monoclinic BaHfP$_2$O$_8$ (C2/m) by CHGNet 0.3.0+D3(BJ) (machine-learned potential) => volume 15.0 Å³ per atom
AlH3 (R-3c) by LDA => volume 7.8 Å³ per atom [measured: AlH3 (Pnnm): volume = 9.52 Å³/atom (293 K, diffraction)]
CsLiMgTe2 (I-4m2) by PET-MAD-S 1.6+D3(BJ) (machine-learned potential) => volume 32.7 Å³ per atom
α-hafnium, ε$_{biax}$ = +1% in the (10$\bar{1}$0) plane by PET-MAD-S 1.6 (machine-learned potential) => volume 22.8 Å³ per atom [measured: unstrained Hf (P63/mmc): volume = 22.38 Å³/atom (diffraction)]
monoclinic In$_5$PBi$_2$Sb$_2$ (C2/m) by HSE06 => volume 28.8 Å³ per atom
Ti2AgCuGa2 (P-6m2), at 12 GPa by HSE06 => volume 14.3 Å³ per atom
CuBiIn4 (P4/mmm) by optPBE-vdW => volume 28.2 Å³ per atom
SrIrFeB2 (I-4m2) by HSE06 (remark: doubtful) => volume 15.8 Å³ per atom
orthorhombic RuCu$_3$Al$_4$ (Cmmm) by r²SCAN => volume 13.0 Å³ per atom
hexagonal YPdAs (P6$_3$mc) by HSE06 => volume 19.8 Å³ per atom
tetragonal ordered Mg$_{0.5}$Cd$_{0.5}$GeAs$_2$ (I$\bar{4}$) by HSE06 => volume 25.0 Å³ per atom
orthorhombic VWRhPd (Pmmm) by mBEEF => volume 13.9 Å³ per atom
trigonal GaAl$_5$N$_6$ (P3m1) by r²SCAN => volume 10.6 Å³ per atom
SnTiSiGeO7 (P1) by MACE-MPA-0 (machine-learned potential) => volume 12.7 Å³ per atom
cubic MgHfIrTl (F$\bar{4}$3m) by rSCAN => volume 18.0 Å³ per atom
tetragonal As$_2$O$_2$Se (I4/mmm) by BEEF-vdW => volume 15.0 Å³ per atom